Computed values

With hybrid DFT (HSE06), we obtain for triclinic Y2Sc12In2SiN15 (P-1) a calculated widest gap near the Fermi level of 0.442 eV and a calculated gap between filled and empty levels of 0.000 eV.

With SevenNet-0 (machine-learned potential), we obtain for a neutral H interstitial in Cs3MnH5 (I4/mcm) (36-atom cell, from the pure elements) a defect formation energy of -0.4 eV.

Calculations on a (1 0 0) slab of orthorhombic HfTiV2O8 (Cmmm) (film 9.7 angstroms in thickness) with hybrid DFT (HSE06) yield a largest spin moment on one atom of 0.866 μB.

Calculations on a neutral vacant molybdenum site (site 3 of 3) in orthorhombic W4Mo3CrC8 (Amm2) (32-atom cell, μi = μi(pure element)) with r2SCAN+rVV10 (remark: doubtful: it includes the strain energy of another functional's geometry) yield a defect formation energy of 6.3 eV.

Calculations on a (1 1 0) slab of monoclinic Hf2Zr2VN5 (C2/m) (film 11.9 angstroms in thickness) with HISS (remark: doubtful: it includes the strain energy of another functional's geometry) yield a surface energy of 2.9 J/m².

With hybrid DFT (HSE06), we obtain for germanium-site thallium (site 1 of 3) in orthorhombic BaGe2 (1 in every 32 substituted) a calculated widest gap near the Fermi level of 0.608 eV and a calculated gap between filled and empty levels of 0.000 eV. In the lab, undoped BaGe2 (orthorhombic, Pnma) shows a band gap of 1.0 eV.

With PBEsol+DMFT, we obtain for tetragonal Cu5NiSb2 (I4/mmm) a largest lasting moment of a d shell in the paramagnet of 0.113 μB, a largest instantaneous moment of a d shell of 0.956 μB and a mass enhancement of the quasiparticles of 1.173.

With HSE03, we obtain for Hf substituting for Sc (9-fold site) in Sc5Si2Sb (Fmmm) (1 in 20) a density of states within about 0.4 eV of the Fermi level of 0.911 states/eV per atom.

Calculations on the (001) surface of TlAt (Fm-3m) (7.0 Å film) with DFT (LDA) (remark: doubtful: the k-points may have missed a band edge, or a crossing of bands) yield an electron affinity of 3.3 eV.

Calculations on a (1 1 0) slab of monoclinic Au3In2Bi2 (C2/m) (film 8.1 angstroms in thickness) with hybrid DFT (HSE06) (remark: doubtful: the cells may differ in a second way, such as a distortion that only some of them made, so their differences needn't come from the stated change) yield a work function of 4.2 eV.

Calculations on tantalum-site strontium (site 1 of 2) in monoclinic TaSe3 (P2_1/m) (1 in every 12 substituted) with r2SCAN+rVV10 yield a lattice constant a of 10.09 Å, a lattice constant b of 3.570 Å, a lattice constant c of 10.62 Å, a mean distance from the doped site to its 8 nearest neighbours of 2.959 Å and a change in volume per atom of 4.478 %.

Calculations on a (1 1 0) slab of tetragonal Zr4VCN4 (I4mm) (film 6.8 angstroms in thickness) with DFT (r2SCAN) yield a calculated band gap of 0.0 eV.

Calculations on a neutral vacant strontium site (11-fold site) in trigonal Sr6ZnBi2 (P31m) (27-atom cell, μi = μi(pure element)) with optB88-vdW yield a defect formation energy of 0.7 eV.

Calculations on monoclinic HgAl2Se2Te2 (C2) with DFT-PBEsol yield a volume of 29 Å³ per atom.

With MACE-MPA-0+D3(BJ) (machine-learned potential), we obtain for a (1 0 0) slab of tetragonal In3Al2Sb5 (I-4m2) (film 6.8 angstroms in thickness) a surface energy of 0.6 J/m².

With hybrid DFT (HSE06), we obtain for rhombohedral Ag3PS3 (R3c) a calculated band gap of 2.1 eV.

Calculations on tantalum-site gadolinium in 2H-TaSe2 (P6_3/mmc) (1 in every 8 substituted) with SevenNet-l3i5 (machine-learned potential) (remark: doubtful: it includes the strain energy of another functional's geometry) yield a substitution energy of -0.9 eV.

With DFT (r2SCAN), we obtain for the (001) surface of Ca2Ni (Cmcm) (11.9 Å film) a work function of 2.7 eV.

With DFT (r2SCAN), we obtain for ferroelectric RbH2PO4 (Fdd2) a lattice constant a of 10.73 Å, a lattice constant b of 10.89 Å and a lattice constant c of 7.279 Å. Measurements on it find a = 10.672, b = 10.8, c = 7.242 Å (diffraction, on the paper's own axes).

Calculations on tetragonal TaRhCoZn (I-4m2) with PET-OMat-S (machine-learned potential) yield an elastic constant C44 of 103.6 GPa, a Poisson's ratio (Hill average) of 0.342, a longitudinal speed of sound in a polycrystal of 5.014 km/s, a transverse speed of sound in a polycrystal of 2.454 km/s and an elastic Debye temperature of 340.9 K.

Calculations on a (0 0 1) slab of tetragonal LuPb2 (I4/mmm) (film 11.0 angstroms in thickness) with DFT (r2SCAN) yield a mean distance to the nearest neighbour of 3.260 Å, a distance between the film's outermost nuclei of 9.751 Å and a shortest distance between two atoms of 3.259 Å.

With DFT (r2SCAN), we obtain for silver-site copper in tetragonal Y4AgIn (P4/mmm) (1 in every 4 substituted) a lattice constant a of 3.571 Å, a lattice constant c of 13.16 Å, a mean distance from the doped site to its 8 nearest neighbours of 3.070 Å and a change in volume per atom of -0.871 %.

Calculations on Y2Pd3ZnSi4 (P-4m2) with DFT (r2SCAN) yield a lattice constant a of 4.072 Å and a lattice constant c of 10.28 Å.

With LDA (VWN), we obtain for a (10-10) slab of hexagonal Pd3Cu (P6_3/mmc) (film 9.3 angstroms in thickness) (remark: doubtful) a density of states within about 0.2 eV of the Fermi level of 1.269 states/eV per atom.

With BLYP, we obtain for W substituting for Si in ilmenite-type ZnSiO3 (R-3) (1 in 8) a net spin moment of the cell of 1.999 μB and a largest spin moment on one atom of 1.446 μB.

Calculations on rhombohedral LiZrCu3Au (R3m) with DFT (r2SCAN) yield a volume of 15 Å³ per atom.

With LAK, we obtain for triclinic CaGe2O5 (P-1) a calculated widest gap near the Fermi level of 3.712 eV and a calculated gap between filled and empty levels of 3.712 eV.

Calculations on nitrogen-site fluorine in cubic Cu3N (Pm-3m) (1 in every 8 substituted) with PET-MAD-S 1.6+D3(BJ) (machine-learned potential) yield a substitution energy of -1.5 eV.

Calculations on neutral titanium on the indium site in rhombohedral Y3In3TiS8 (R-3m) (supercell size: 30 atoms) with DFT-PBEsol (remark: doubtful: the moment doesn't fit the electron count, so bands are partly filled on this k-mesh) yield a net spin moment of the cell of 2.556 μB and a largest spin moment on one atom of 1.475 μB.

Calculations on titanium-site manganese in hexagonal TiAl2 (P6_3/mmc) (1 in every 12 substituted) with DFT-PBEsol yield a density of states within about 0.4 eV of the Fermi level of 0.500 states/eV per atom, a spin polarisation near the Fermi level of 0.47 %, a net spin moment of the cell of 2.21 μB and a largest spin moment on one atom of 3.121 μB.

With DFT-PBEsol, we obtain for nitrogen-site carbon in hexagonal Sc3SnN2 (P6_3/mmc) (1 in every 12 substituted) a density of states within about 0.4 eV of the Fermi level of 0.264 states/eV per atom.

Calculations on zirconium-site hafnium (15-fold site) in hexagonal Zr5Ge3 (P6_3/mcm) (1 in every 20 substituted) with DFT (r2SCAN) yield a lattice constant a of 8.075 Å, a lattice constant c of 5.615 Å, a mean distance from the doped site to its 15 nearest neighbours of 3.254 Å and a change in volume per atom of -0.224 %.